Simulation summary

Crystal & Space group & System & Theory & Remark & Computed smallest direct gap [eV] & lab value \\
\hline
orthorhombic HfGe₂SiO₈ & Cmmm, orthorhombic & - & HSE06@PBE & - & 4.159 & - \\
rock-salt NaBr & Fm3̄m, cubic & - & DFT-PBE & - & 4.065 & band gap 7.5 eV (NaCl structure, approximate value) \\
rhombohedral HfSn₃S₈ & R3̄m, rhombohedral & - & HSE06@PBE & - & 1.643 & - \\
trigonal ordered CuIn₀.₇₅Ga₀.₂₅O₂ & P3̄m1, trigonal & +1.5% biaxial strain parallel to (0001) & PW91 & - & 0.803 & - \\
hexagonal WSSe & P6̄m2, hexagonal & ε_biax = +2.4% in the (0001) plane, all other strains zero & GFN1-xTB (tight binding) & doubtful: the gap is so narrow that the bands may be crossed or inverted & 0.138 & WSSe (alloy, P63/mmc): optical gap 1.77 eV (1 layer, micro-photoluminescence peak) \\
WMoO4 & P-3m1 & - & PBE0 & - & 2.646 & - \\
beta-Sn₃N₄ & - & initial space group P63/m & DFT (r2SCAN) & - & 0.540 & Sn3N4 (γ, spinel, Fd-3m): band gap 1.6 eV (direct, approximate) \\
monoclinic HfSn₃S₃Se₅ & Pm, monoclinic & - & r2SCAN0 & doubtful: the step to a band edge, which was taken from another method's bands, may not hold here & 1.649 & - \\
α-PbO2-type TiO₂ & - & ε_biax = -1.5% in the (001) plane, all other strains zero & GLLB-SC & - & 4.910 & unstrained TiO2 (anatase, I41/amd): smallest direct gap 3.98 eV (experiment quoted from earlier work) \\
HfSnO4 & Cmmm & - & hybrid DFT (HSE06) & - & 4.049 & - \\
cubic CsPbBr₃ & - & - & TPSS & - & 1.932 & - \\
rhombohedral ordered Sc₀.₅In₀.₅N & R3̄m, rhombohedral & - & HSEsol+SOC & - & 3.409 & - \\
trigonal YInGa₂O₆ & P3̄m1, trigonal & - & GW (G0W0@PBE) & - & 3.686 & - \\
ZrSSe & - & two-dimensional crystal & HSE06+SOC & - & 1.913 & - \\
cubic perovskite CsSnI₃ & - & - & DFT (r2SCAN) & - & 0.507 & - \\
cubic GeTiO₃ & Pm3̄m, cubic & - & hybrid DFT (HSE06) & - & 3.175 & - \\